compound; space group; functional; remark; formation energy [eV/atom]; expt.
α-ZrW2O8; -; PBE+D3; D3 may have made this false; -2.47; -
CaO; -; PBEsol; -; -3.04; formation enthalpy -634.92 kJ/mol (lime, 298.15 K)
rutile NiF2; P4_2/mnm; OFR2; -; -1.85; formation enthalpy -651.5 kJ/mol, or -2.251 eV/atom (298 K)
phenacite-type Ge3N4; -; SCAN; -; -0.12; Ge3N4 (phase not stated): formation enthalpy -65.3 kJ/mol (298 K)
Mn5Si3-type Zr5Si3; P6_3/mcm; revPBE; -; -0.82; formation enthalpy -613 kJ/mol
Cs2Hg3I8; Cm; optB88-vdW; -; -0.70; -
orthorhombic CsPbBr3; Pnma; HSEsol; -; -1.40; -
Sn4As3; R-3m; rev-vdW-DF2; -; -0.10; -
α-Na2B4O7; -; revTPSS; -; -2.35; formation enthalpy -777.7 kcal/mol (298 K, crystalline)
argyrodite-type Ag7AsS6; -; OFR2; -; -0.10; formation enthalpy -201 kJ/mol, or -0.149 eV per atom (by electromotive force measurements)
Th2S3; Pnma; SCAN; -; -2.19; formation enthalpy -262 kcal/mol (298 K)
Pd2HfIn; Fm-3m; RPBE; -; -0.65; -
eulytite (Bi4Si3O12); -; B3LYP; -; -2.13; -
alpha-ThC2; C2/c; RPBE; -; -0.24; formation enthalpy -117.2 kJ/mol (monoclinic, 298 K)
KOH; P2_1/c; PET-MAD (a learned potential that was trained on r2SCAN), at its own relaxed structure and not DFT's; -; -1.45; KOH (P21/m): formation enthalpy -424.8 kJ/mol (298 K)
YAu3; Pmmn; revPBE; -; -0.72; -
Mg2Pb; Fm-3m; HSE06; -; -0.15; formation enthalpy -50.1 kJ/mol, or -0.173 eV/atom (CaF2 type (C1), 298 K)
CsTmZnTe3; Cmcm; r2SCAN+D4; -; -1.28; -
Hg3AsS4Cl; P6_3mc; r2SCAN, corrected for spin-orbit coupling; -; -0.33; -
Ag7PbP3S12; P2_1/c; revPBE+D3; -; -0.23; -
Ti3GeC2 MAX phase; -; r2SCAN+D4; -; -0.98; -
ErPdBi; F-43m; AM05; -; -0.94; -
cotunnite-type SnCl2; -; RPBE; it relaxed far from the starting structure; -1.01; formation enthalpy -325.1 kJ/mol (298 K, tabulated standard enthalpy of formation)
LaFe4Sb12; Im-3; r2SCAN+rVV10; -; -0.16; -
rock-salt RbCl; Fm-3m; r2SCAN+rVV10; -; -2.28; formation enthalpy -435.4 kJ/mol (B1, 298.15 K)
chalcopyrite CuInTe2; -; r2SCAN; -; -0.36; formation enthalpy -107.1 kJ/mol
wurtzite-stannite Cu2MgSiS4; -; r2SCANh; -; -0.89; -
PdGa; P213; HSE06; -; -0.80; formation enthalpy -143.2 kJ/mol (powder, direct synthesis calorimetry)
L12 FeNi3; -; r2SCAN; -; -0.13; -
monoclinic WO3; P21/c; r2SCAN0; -; -2.22; formation enthalpy -843.4 kJ/mol
La2O2(SO4); C2/c; vdW-DF2; -; -2.90; -
B2 NiGa; -; HSEsol; -; -0.50; formation enthalpy -89.7 kJ/mol (give or take 0.02, by high-temperature direct synthesis calorimetry)